When tetragonal ordered Sn0.5Ge0.25Si0.25O2 (I-4) is calculated with DFT (PBEsol), the theoretical Eg^dir is 1.159 eV.

When orthorhombic In2AlAs2Sb (Imm2) is calculated with HSE06 hybrid DFT, the theoretical Eg^dir is 0.795 eV.

When trigonal In5ScN6 (P31m) is calculated with DFT-LDA, the theoretical Eg^dir is 0.665 eV.

When Ba2ZrPbO6 (P4/mmm) is calculated with HSE06@PBE, the theoretical Eg^dir is 1.844 eV.

We ran r2SCAN0 on orthorhombic ordered Sc0.5In0.25Al0.25N (Cmmm) and found that its theoretical Eg^dir is 3.113 eV.

We ran HSE06@PBE on buetschliite (K2CaC2O6) (+3% (0001) biaxial strain) and found that its theoretical Eg^dir is 6.350 eV.

We ran PBE0@PBE on rhombohedral ordered Ga0.5Al1.5O3 (R3) (-3% axial strain along [0001] at fixed cross-section) and found that its theoretical Eg^dir is 7.189 eV. Measurements on Ga0.5Al1.5O3 (alloy, R-3c) find a band gap of 7.88 eV (film, XPS energy-loss onset).

We ran PW91 on hexagonal CdTe (P6_3mc) and found that its theoretical Eg^dir is 0.596 eV. In the lab, CdTe (P63mc) shows a band gap of 1.47 eV (film, UV-Vis absorption).

We ran DFT (PBEsol) on rhombohedral ScInO3 (R32) (-4.5% (0001) biaxial strain, out-of-plane dimension fixed) and found that its theoretical Eg^dir is 3.733 eV.

We ran revPBE on ilmenite MgSnO3 (-0.5% (0001) biaxial strain) and found that its theoretical Eg^dir is 3.147 eV.

We ran DFT (PBE) on tetragonal LaAgOS (P4/nmm) and found that its theoretical Eg^dir is 1.330 eV.

When vacancy-ordered double perovskite Cs2SnCl6 (-3% (110) biaxial strain) is calculated with PBE+D3(BJ), the theoretical Eg^dir is 2.510 eV. Experiment gives unstrained Cs2SnCl6 (cubic vacancy-ordered double perovskite, Fm-3m) an optical gap of 3.97 eV (powder, UV-visible reflectance/absorption).

We ran DFT (PBEsol) on trigonal PbSi5C6 (P31m) and found that its theoretical Eg^dir is 2.444 eV.

We ran HSE06 hybrid DFT on rhombohedral ordered ScIn0.5Al0.5O3 (R3) (+1% (0001) biaxial strain) and found that its theoretical Eg^dir is 5.478 eV.

We ran DFT-LDA on hexagonal CdS (P6_3mc) (initial structure: P63mc) and found that its theoretical Eg^dir is 0.839 eV. Experiment gives CdS (zincblende, F-43m) a band gap of 2.46 eV (300 K, direct).

When rhombohedral ScGa2AlO6 (R3) is calculated with HSE06 hybrid DFT, the theoretical Eg^dir is 5.578 eV.

We ran DFT (PBE) on orthorhombic ordered In0.8Al0.2P (Imm2) (4 GPa) and found that its theoretical Eg^dir is 1.166 eV. Experiment gives In0.8Al0.2P (P63mc) a band gap of 1.8 eV (nanostructure, 300 K, broad cathodoluminescence peak assigned to the shell).

When monoclinic Ge2Bi2SeSTe3 (Cm) (4 GPa) is calculated with DFT (PBEsol) (remark: doubtful: the gap is so narrow that the bands may be crossed or inverted), the theoretical Eg^dir is 0.245 eV.

When tetragonal LaBiAl2O6 (I-42m) (fixed LaYAl2O6 cell) is calculated with WC, the theoretical Eg^dir is 2.676 eV.

When trigonal ordered Si0.5Ge0.5 (P3m1) (+1.6% (0001) biaxial strain) is calculated with GW (G0W0@PBE), the theoretical Eg^dir is 0.661 eV.

When cubic CaSe (Fm-3m) (fixed PbSe cell) is calculated with DFT-LDA, the theoretical Eg^dir is 2.792 eV. Measurements on unstrained CaSe (NaCl structure, Fm-3m) find a smallest direct gap of 4.9 eV (2 K, at X).

When tetragonal MgSn5O6 (P4mm) is calculated with HSE06@PBE, the theoretical Eg^dir is 2.134 eV.

We ran DFT (PBEsol) on orthorhombic Pb3ZrTi2O9 (Pmm2) (+1.5% axial strain in the [100] direction) and found that its theoretical Eg^dir is 2.263 eV.

We ran DFT (PBE) on Hf5SiN8 (I-4) (at 8 GPa) and found that its theoretical Eg^dir is 1.801 eV.